{"compound": "Zr6GaGe", "space_group": "P-6m2", "method": "PBEsol", "volume [Å³/atom]": 19.8}
{"compound": "KAgCdS2", "space_group": "P2/c", "method": "r2SCAN", "volume [Å³/atom]": 26.5}
{"compound": "Cl4F2SrZn2", "space_group": "C2/m", "method": "r²SCAN+D4", "volume [Å³/atom]": 21.2}
{"compound": "Li2MgSe4Si", "space_group": "I-4", "method": "PET-MAD-S 1.6 (machine-learned potential)", "volume [Å³/atom]": 23.7}
{"compound": "Ge7S2Se2Te3", "space_group": "C2/m", "method": "r2SCAN", "volume [Å³/atom]": 23.8}
{"compound": "La2Y2PSbBi2", "space_group": "P2/m", "system": "+2.4% biaxial strain in the (100) plane", "method": "r2SCAN", "volume [Å³/atom]": 32.3}
{"compound": "TaAsO5", "space_group": "P4/nmm", "method": "SevenNet-0 (machine-learned potential)", "volume [Å³/atom]": 13.3}
{"compound": "tellurium", "space_group": "Fmmm", "experiment": "Te (P3221): volume = 33.77 Å³/atom (diffraction)", "method": "r²SCAN+D3(BJ)", "volume [Å³/atom]": 30.9}
{"compound": "SrCoSi6", "space_group": "P4/mmm", "method": "r2SCAN", "volume [Å³/atom]": 16.3}
{"compound": "CaGa6Ni", "space_group": "P4/mmm", "method": "MACE-MPA-0 (machine-learned potential)", "volume [Å³/atom]": 18.5}
{"compound": "Al3As2In4Sb5", "space_group": "R3m", "method": "BEEF-vdW", "volume [Å³/atom]": 32.3}
{"compound": "La4S2SeSi", "space_group": "P2/m", "method": "PBEsol", "volume [Å³/atom]": 26.4}
{"compound": "niobium gallium carbide", "space_group": "R3m", "method": "HSE06", "volume [Å³/atom]": 14.2}
{"compound": "Ag4In4TiZr3", "space_group": "P-43m", "method": "r2SCAN", "volume [Å³/atom]": 22.2}
{"compound": "WSe3", "space_group": "Pm-3m", "system": "+0.8% biaxial strain in the (001) plane", "method": "vdW-DF-cx", "volume [Å³/atom]": 29.9}
{"compound": "AsBaBiMn2", "space_group": "I4mm", "method": "PBEsol", "remark": "not the ground state", "volume [Å³/atom]": 22.2}